| Formula | Symmetry | Functional | Bulk modulus B [GPa] | experimental value |
|---|---|---|---|---|
| rock-salt tin monosulfide | Fm-3m | RPBE | 49 | SnS (Pnma): bulk modulus = 38.68 GPa (polycrystal, 97% dense, ultrasonic speeds) |